First-principles data

Formula  Space group  Case  Method  Remark  Maximum zone-center phonon frequency (no LO-TO splitting) [cm-1]  observed
Ca4TiN4 (calcium titanium nitride)  No. 2  -  DFT-r2SCAN  without LO-TO splitting  717  -
stannite-type Cu2CdGeTe4  -  -  PET-OMat-S+D3(BJ) (machine-learned potential)  without LO-TO splitting  228  -
TiW2C2 (titanium tungsten carbide)  No. 71  -  DFT-PBEsol  without LO-TO splitting  716  -
Au3SF2  Immm  +2.4% uniaxial strain along [100]  HSE06+D3(BJ)  without LO-TO splitting  373  -
CdSe (cadmium selenide)  No. 160  -1% [1-100] uniaxial strain  DFT-r2SCAN  without LO-TO splitting  199  -
In3Ga3AlAs7 (indium gallium aluminum arsenide)  No. 160  -  SevenNet-l3i5 (machine-learned potential)  without LO-TO splitting  335  -
Pb2Sb2O4BrCl  Amm2  -0.8% uniaxial strain along [001]  DFT-r2SCAN  without LO-TO splitting  569  -
K2TlGaSe6 (potassium thallium gallium selenide)  No. 8  -  PET-OMat-S (machine-learned potential)  without LO-TO splitting  201  -
CsBiF4 (cesium bismuth fluoride)  No. 123  -  DFT-r2SCAN  without LO-TO splitting  375  -
Pd5Pt  Cmmm  -  SevenNet-0 (machine-learned potential)  without LO-TO splitting  164  -
Ni3Si (nickel silicide)  No. 221  shear strain of +4.5% between the [110] and [001] directions  BEEF-vdW  without LO-TO splitting  329  -
KLu2NbO6  R3  -  DFT-r2SCAN  without LO-TO splitting  701  -
SrYAuS3 (strontium yttrium gold sulfide)  No. 63  -  DFT-HSE06  without LO-TO splitting  307  -
Sr2ScNbO6 (strontium scandium niobium oxide)  No. 12  shear strain of +1.2% between the [001] and [010] directions  DFT-r2SCAN  without LO-TO splitting  819  -
delafossite CuGaO2  R-3m  -  DFT-r2SCAN  without LO-TO splitting  726  highest zone-centre phonon = 729 cm⁻¹ (rhombohedral delafossite, Raman spectroscopy)
B19 WIr  Pmma  -  rVV10  without LO-TO splitting  178  -